Within DFT (PBEsol), La2CrAlO6 (P4/mmm) (remark: not the ground state) is found to have a cell volume per atom of 11 Å³/atom.
SnHfMoS6 (No. 156) (at p = 6 GPa) was studied in r²SCAN+rVV10, where its near-Fermi-level density of states (DOS, window half-width ≈ 0.2 eV) equals 0.181 states/eV per atom.
Mn3Al2Ge (No. 65) was studied in DFT (r2SCAN), where its near-Fermi-level density of states (DOS, window half-width ≈ 0.2 eV) equals 0.428 states/eV per atom, its degree of spin polarisation around EF equals -24.16 %, its max. atomic spin moment ms equals 2.830 μ_B and its local orbital moment on the most magnetic species equals 0.017 μ_B.
Within DFT (PBEsol), La4AsS7 (No. 115) is found to have a cell volume per atom of 22 Å³/atom.
Within hybrid DFT (HSE06), LaPd2Al2 (P4/nmm) (+1.5% biaxial strain in the (001) plane, other dimensions held) is found to have a near-Fermi-level density of states (DOS, window half-width ≈ 0.2 eV) of 0.484 states/eV per atom, an energy relative to the unstrained structure of 5.517 meV atom⁻¹ and a mean in-plane stress σ∥ (positive = tensile) of 2.988 GPa.
Within DFT (PBEsol), Sc4C2SbAs (No. 187) is found to have a formation energy from the elements of -0.8 eV atom⁻¹.
Within DFT (PBEsol), CaNiCoC2 (No. 119) is found to have a cell volume per atom of 11 Å³/atom.
NpBr3 (P63/m) was studied in SevenNet-0+D3(BJ) (machine-learned potential), where its formation energy from the elements equals -1.5 eV atom⁻¹. As measured, it has a formation enthalpy of -725 kJ/mol (hexagonal, 298 K).
Within MS-PBEl, RhCo5Ni4 (No. 156) (-0.75% biaxial strain parallel to (0001)) is found to have a near-Fermi-level density of states (DOS, window half-width ≈ 0.2 eV) of 0.771 states/eV per atom, a degree of spin polarisation around EF of -55.97 % and a max. atomic spin moment ms of 1.942 μ_B.
Within rVV10, Mo3Se4 (No. 166) (remark: not the ground state) is found to have a calculated band gap Eg of 0.0 eV. In the lab, Mo3Se4 (Chevrel phase, R-3) shows a band gap of 0 eV (a metal, no gap).
Within r²SCAN+D3(BJ), Sb3Se4 (No. 166) is found to have a formation energy from the elements of -0.2 eV atom⁻¹.
Within PET-OMAD-S (machine-learned potential), Sc2Au2Zn3 (C2/m) is found to have a formation energy from the elements of -0.5 eV atom⁻¹.
U2Zr (No. 191) was studied in rMS-RPBEl, where its near-Fermi-level density of states (DOS, window half-width ≈ 0.2 eV) equals 1.943 states/eV per atom and its ⟨vF⟩ equals 2.094 10⁵ m/s.
Mg2LaNi9 (R-3m) was studied in PBEsol+U+SOC (remark: doubtful), where its magnetic moment per atom equals 0.2 μ_B/atom.
Pb3Ni2O5 (Cmmm) was studied in DFT (PBEsol), where its cell volume per atom equals 14 Å³/atom.
Within DFT (r2SCAN), CaCdGa3 (No. 119) is found to have a mass per unit volume of 5.746 g/cm^3, an avg. NN distance rNN of 2.705 Å, a cell parameter a of 4.319 Å, a cell length c of 11.21 Å and an average distance from the Cd site to its 4 nearest neighbors of 2.676 Å.
Within hybrid DFT (HSE06), SrCuSe2 (No. 63) is found to have a near-Fermi-level density of states (DOS, window half-width ≈ 0.2 eV) of 0.108 states/eV per atom.
MnNiP (No. 129) was studied in hybrid DFT (HSE06), where its near-Fermi-level density of states (DOS, window half-width ≈ 0.2 eV) equals 0.358 states/eV per atom, its degree of spin polarisation around EF equals 3.97 % and its max. atomic spin moment ms equals 3.550 μ_B.
HfZrNb2N4 (No. 156) was studied in RPA@r²SCAN (remark: doubtful: it includes the strain energy of another functional's geometry), where its formation energy from the elements equals -1.0 eV atom⁻¹.
Cs2BaSrTe2F2 (No. 99) (at p = 1.5 GPa) was studied in DFT (r2SCAN), where its cell volume per atom equals 32 Å³/atom.
Within DFT (r2SCAN), NbCrN (P4/nmm) is found to have a cell parameter a of 3.006 Å, a cell length c of 7.359 Å, a mass per unit volume of 7.936 g/cm^3, an avg. NN distance rNN of 2.080 Å, a minimum first-shell distance around N of 2.047 Å and a maximum distance from N to its first-shell neighbors of 2.326 Å. In experiments on NbCrN (P4/nmm), a = 3.037, c = 7.391 Å (diffraction).
Cs2Hg2Br2I3Cl (No. 6) (ε_[001] = +0.8%, uniaxial) was studied in DFT (r2SCAN), where its maximum distance from I to its first-shell neighbors equals 2.794 Å and its mean transverse strain ε_trans equals -0.181 %.
Within r²SCAN+SOC, InPd6Te (P4/mmm) (-1% uniaxial strain along [110]) is found to have a calculated band gap Eg of 0.0 eV.
CdHg2ZnTe4 (No. 82) was studied in SG4, where its formation energy from the elements equals -0.2 eV atom⁻¹.